Mn3Nb6O11 (P-3m1) by r²SCAN+U → volume 12 Å³/atom
orthorhombic PtAu2S4 (Fmmm, #69) by r²SCAN+rVV10 → volume 27 Å³/atom
BiSbAsTe3SI (R3m) by r²SCAN+rVV10 → volume 31 Å³/atom
MgSi (P21/m) by r2SCAN meta-GGA → volume 19 Å³/atom
monoclinic BaCuVO4 (P2_1, #4) by r²SCAN+U → volume 16 Å³/atom
hexagonal Rh3InBi2 (P-6m2, #187) by rev-vdW-DF2 → volume 21 Å³/atom
CaSbS2F (Pca21), no spin by r²SCAN+rVV10 → volume 21 Å³/atom
cubic CsCu3S3 (Pm-3n, #223) by r2SCAN meta-GGA → volume 20 Å³/atom
orthorhombic Ca2LaGa3O8 (Pmc2_1, #26) by HSE06 hybrid DFT → volume 12 Å³/atom
orthorhombic LuTiTaO6 (Pnc2, #30) by HSE06 hybrid DFT → volume 12 Å³/atom
W2FeB2 (Immm) by r2SCAN meta-GGA → volume 10 Å³/atom
cubic PtGeTe (P2_13, #198) by r²SCAN+rVV10 → volume 21 Å³/atom
monoclinic KYSnS4 (P2_1, #4) by HSEsol → volume 27 Å³/atom
Al2Zr5N7 (P3m1) by r2SCAN meta-GGA → volume 12 Å³/atom
cubic Bi12TiO20 (I23, #197) by r2SCAN meta-GGA → volume 16 Å³/atom; vs measured: volume = 16.09 Å³/atom (293 K, diffraction)
rhombohedral Cu3Co3S8 (R-3m, #166) by r2SCAN meta-GGA → volume 15 Å³/atom